Simulation summary

Q: What does LDA+U give for MgSn2O3 (P3m1, No. 156)?
A: The cell volume per atom is 15.4 Å³/atom.

Task: estimate the HSE06@PBE result for silicon dioxide (Pna2_1, No. 33) (-3% uniaxial strain along [001]).
Answer: computed bandgap 7.45 eV
As measured, unstrained SiO2 (phase not stated) has a band gap of 9.0 eV (indirect).

Q: What does PET-MAD-S 1.6 (machine-learned potential) give for RuCoAl2 (Fm-3m, No. 225)?
A: The cell volume per atom is 12.3 Å³/atom.

Q: What does PBEsol give for calcium carbonate (P321, No. 150)?
A: The energy per atom referenced to the Pnma structure is -5.10 meV/atom.

Task: estimate the Stillinger-Weber (force field) result for Zn4S3Se (P3m1, No. 156) (-2% biaxial strain in the (0001) plane).
Answer: E_strained − E_unstrained 6.867 meV/atom and mean in-plane normal stress in the tension-positive convention -2.855 GPa

Task: estimate the PBE+D3(BJ) result for 2H-tin(IV) sulfide (P-3m1, No. 164) (+1.2% biaxial strain in the (0001) plane).
Answer: minimum optical phonon frequency ω_min at the Γ point (imaginary modes negative) 195.4 cm^-1 and orientationally averaged electronic relative permittivity εr,∞ 8.270
Measurements on unstrained SnS2 (P-3m1) find an electronic permittivity of 7.6 (in the basal plane, infrared reflectivity).

Q: What does PBEsol give for TiPtSi2 (P21/m)?
A: The computed bandgap is 0.00 eV.

Q: What does RPBE give for Mn3AlC (Pm-3m, No. 221) (at 2.5 GPa)?
A: The net magnetic moment μ is 0.81 μ_B/atom.
Experiment gives Mn3AlC (Pm-3m) a net moment of 0.72 μB/atom (extrapolated to 0 K, from the saturation magnetisation, on an induction-melted alloy).

Q: What does PBEsol give for Ni2SnBi (P-6m2)?
A: The cell volume per atom is 17.7 Å³/atom.

Q: What does PBE give for Ba2ZrNbO6 (P4/mmm, No. 123) (started as P4mm)?
A: The cell volume per atom is 14.6 Å³/atom.

Q: What does r2SCAN give for a 2D slab of aluminum trichloride (-1% biaxial strain in its plane)?
A: The ionization potential is 8.24 eV.

Task: estimate the PBE result for SnGePb14 (P-42m, No. 111).
Answer: density 7.620 g/cm^3, mean nearest-neighbour distance 2.964 Å, length of lattice vector a 6.948 Å, cell parameter along the c axis 13.96 Å and average distance from the Pb site to its 4 nearest neighbors 3.029 Å